DFT results

- (001)-oriented C49 zirconium disilicide surface, slab thickness = 5.5 Å: r²SCAN+rVV10 (remark: doubtful) mean density of states in a window of roughly ±0.2 eV centred on EF 0.434 states/eV per atom
- BiPb₂Sr₂As₂Cl₃ [Cm]: GGA-PBE average distance from As to its 6 nearest neighbors 3.066 Å, average distance from Bi to its 6 nearest neighbors 3.335 Å
- (100)-oriented HZO surface [Pmmn], slab thickness = 5.3 Å: LDA VBM depth below vacuum 4.87 eV
- lithium aluminum disulfide [R3m], neutral missing Al atom (V_Al), cell size N_atoms = 28: HSE06@PBE (remark: doubtful) calculated widest DOS gap near the Fermi level EF 1.481 eV
- (112̄0)-oriented VTaC surface [P3m1], slab thickness = 6.0 Å: WC (remark: doubtful: it includes the strain energy of another functional's geometry) surface formation energy 3.83 J/m²
- AlNa₃GeSe [Cc], neutral missing Na atom (V_Na) (6-fold site), cell size N_atoms = 24: LDA net spin magnetisation per cell 0.907 μB, highest spin magnetic moment among all atomic sites 0.129 μB
- MgCaLi₄Si₂ [R3m]: PET-OMat-S (machine-learned potential) c44 19.17 GPa, Hill-averaged Poisson ratio 0.225, longitudinal sound velocity vl (polycrystalline) 6.020 km/s, polycrystalline shear wave velocity 3.584 km/s, ΘD (elastic) 443.2 K
- (010)-oriented orthorhombic nickel germanide surface, slab thickness = 5.2 Å: LDA (remark: doubtful: it includes the strain energy of another functional's geometry) surface formation energy 1.78 J/m²
- AlGa₂NP₂ [Cm]: PET-MAD-S 1.6 (machine-learned potential) softest optical mode frequency at q = 0 (negative if unstable) 119.9 cm⁻¹
- Sn2GeZnO4 [Pm], sheet, 1 layer: HSE06@PBE calculated E_gap 3.29 eV
- GaIn₃N₄ [P3m1], neutral missing N atom (V_N) (site 2 of 4), pure-element reservoirs, 32-atom supercell: GGA-PBEsol defect formation enthalpy ΔHf 1.48 eV
- (112̄0)-oriented Ga₂CaGeTe surface [P6₃mc], slab thickness = 6.4 Å: PET-MAD-S 1.6 (machine-learned potential) surface formation energy 0.70 J/m²
- 2H-tantalum disulfide [P6₃/mmc], nanosheet, 1-layer-thick film: vdW-DF-cx mean density of states in a window of roughly ±0.2 eV centred on EF 0.759 states/eV per atom
- (112̄0)-oriented silicon carbide surface [P3m1], slab thickness = 7.7 Å: GGA-PBEsol (remark: doubtful: it includes the strain energy of another functional's geometry) surface formation energy 2.84 J/m²; vs experimental value: SiC (hexagonal, P63mc): mean surface energy = 3 J/m²
- HfSnS4 [C2/m]: LDA (remark: doubtful) mean density of states in a window of roughly ±0.2 eV centred on EF 0.109 states/eV per atom
- GaAlAg₂Te₄ [I4̄]: WC average volume per atom 30.1 Å³ per atom
- (112̄0)-oriented α-NaFeO2-type potassium bismuth sulfide surface, slab thickness = 6.2 Å: GGA-PBE calculated E_gap 0.91 eV; vs experimental value: bulk KBiS2 (R-3m): band gap = 1.55 eV (powder, diffuse reflectance)
- (001)-oriented rock-salt zirconium carbide surface, slab thickness = 14.1 Å: r²SCAN calculated E_gap 0.00 eV
- Fe [Fm-3m], (001) surface, 5.1 Å film: EAM (force field) surface formation energy 1.49 J/m²; vs experimental value: Fe (Im-3m): mean surface energy = 2.1 J/m² (generally measured just below the melting point)
- nickel arsenide, slab cut parallel to the (101̄0) plane, about 9 Å thick, with bismuth in place of the outermost arsenic: GGA-PBEsol mean nearest-neighbor separation 2.393 Å, distance between the outermost atomic planes 8.959 Å, minimum distance d_min from a substitution site to any atom in the rest of the slab 2.668 Å
- Mo₂NbS₆ [Cm]: GFN1-xTB (tight binding) mean density of states in a window of roughly ±0.4 eV centred on EF 0.511 states/eV per atom, G_VRH 22.78 GPa, Young's modulus (Voigt–Reuss–Hill average) 59.35 GPa, frequency of the highest optical mode at Γ in the computed cell 379.4 cm⁻¹, Hill-averaged Poisson ratio 0.303
- Ir₂Fe₃Cr₃ [P6̄m2], Mn dopant on a Fe site (Mn_Fe), 1 out of 9: r²SCAN+SOC (remark: doubtful) mean density of states in a window of roughly ±0.4 eV centred on EF 0.967 states/eV per atom
- (110)-oriented L10 FeNi surface [P4/mmm], slab thickness = 8.7 Å: GGA-PBEsol mean nearest-neighbor separation 2.440 Å, vertical distance between the film's topmost and bottommost nuclei 6.965 Å, shortest interatomic distance d_min 2.423 Å
- In2GaAs2Sb [Imm2], (100) surface, 8.6 Å film: GGA-PBEsol electron affinity (EA) 3.92 eV
- (101̄1)-oriented CuPt surface [R3̄m], slab thickness = 9.2 Å: GGA-PBE mean density of states in a window of roughly ±0.2 eV centred on EF 0.718 states/eV per atom
- rock-salt HfN [Fm-3m], (001) surface, 11.4 Å film: GGA-PBE mean nearest-neighbor separation 2.223 Å, vertical distance between the film's topmost and bottommost nuclei 9.219 Å, shortest interatomic distance d_min 2.154 Å
- (0001)-oriented carbon dioxide surface [P3₂21], slab thickness = 6.1 Å: GGA-PBE calculated min. direct gap 5.281 eV
- WMoN2 [P63/mmc], P substituting for N, 1 in 16: GGA-PBEsol mean density of states in a window of roughly ±0.4 eV centred on EF 0.396 states/eV per atom
- (010)-oriented GaIn₂AsSb₂ surface [Imm2], slab thickness = 13.5 Å: PBE+D3 vacuum work function 4.39 eV
- (101̄0)-oriented wurtzite gallium arsenide surface, slab thickness = 13.8 Å: r²SCAN surface formation energy 0.62 J/m²; vs experimental value: GaAs (zinc-blende, F-43m): surface energy = 0.86 J/m² ((110) face)
- (100)-oriented Hf₂CSi surface [Pmn2₁], slab thickness = 8.0 Å: GGA-PBE (remark: doubtful: it includes the strain energy of another functional's geometry) surface formation energy 2.03 J/m²
- (001)-oriented η-Sn₄Au surface [Ccce], slab thickness = 13.0 Å: GGA-PBEsol mean nearest-neighbor separation 2.778 Å, vertical distance between the film's topmost and bottommost nuclei 11.68 Å, shortest interatomic distance d_min 2.697 Å